crystal & space group & case & experiment & theory & remark & result \\
\hline
InSbSSe$_2$ & #156 & [11$\bar{2}$0], [1$\bar{1}$00] shear strain component = +3% & - & rVV10 & - & theoretical smallest direct gap 0.468 eV \\
Cs2InGaSe4 & C2 & - & - & DFT (r2SCAN) & - & theoretical band gap 2.7 eV \\
Ga4NP3 & P-4m2 & - & - & hybrid DFT (HSE06) & - & theoretical band gap 1.4 eV \\
ordered InAs$_{0.75}$Sb$_{0.25}$ & #156 & - & - & PET-OMat-S (machine-learned potential) & - & volume 31 Å³ per atom \\
Ga$_3$InN$_3$As & #8 & - & - & DFT (r2SCAN) & - & volume 15 Å³ per atom \\
AlGa$_3$B$_3$N$_7$ & #160 & at a pressure of 12 GPa & - & PET-OMAD-S (machine-learned potential) & - & mean lattice thermal conductivity at 300 K 32.73 W/(m K); lattice thermal conductivity across the c axis at 300 K 31.14 W/(m K); lattice thermal conductivity along the c axis at 300 K 35.93 W/(m K); mean lattice thermal conductivity at 300 K with a single isotope of each element 33.75 W/(m K) \\
Ti$_3$Se$_2$ & #139 & - & - & PBEsol+DMFT & - & largest lasting moment of a d shell in the paramagnet 0.153 μB; largest instantaneous moment of a d shell 1.642 μB; mass enhancement of the quasiparticles 1.223 \\
ordered ZnSe$_{0.5}$Te$_{0.5}$ & #156 & - & - & DFT-LDA & - & volume 25 Å³ per atom \\
Au$_4$Ag$_4$Ge & #139 & - & - & DFT (PBEsol) & - & bulk modulus 135 GPa \\
ZnRh$_5$ & #65 & - & - & hybrid DFT (HSE06) & - & lowest optical phonon at the zone centre (negative if imaginary) 117.2 cm⁻¹ \\
SnNaP & #156 & - & SnNaP (P63mc): optical gap 0.95 eV (from a Tauc plot for an indirect gap, at an unstated temperature, by diffuse reflectance) & PBEsol+SOC & - & theoretical band gap 0.5 eV \\
Sc3In2N5 & Immm & - & - & PET-OMAD-S (machine-learned potential) & without LO-TO splitting & top optical phonon 601 cm⁻¹ \\
Sc3CoAl3Ge2 & P-62m & +1.5% biaxial strain in the (10-10) plane, other dimensions held & - & SevenNet-l3i5 (machine-learned potential) & - & lowest optical phonon at the zone centre (negative if imaginary) 114.7 cm⁻¹ \\
TiRb$_2$Cl$_4$Br$_2$ & #139 & - & - & DFT (PBEsol) & - & volume 29 Å³ per atom \\
GeZr4S3Se7 & P3m1 & - & - & rVV10 & without LO-TO splitting & top optical phonon 306 cm⁻¹ \\
Na$_2$HPS$_4$ & #1 & - & - & DFT (r2SCAN) & - & hole mass (harmonic mean over directions) 1.530 m_e; shear modulus (Hill average) 6.13 GPa; Young's modulus (Hill average) 15.92 GPa; Poisson's ratio (Hill average) 0.299; longitudinal speed of sound in a polycrystal 3.375 km/s \\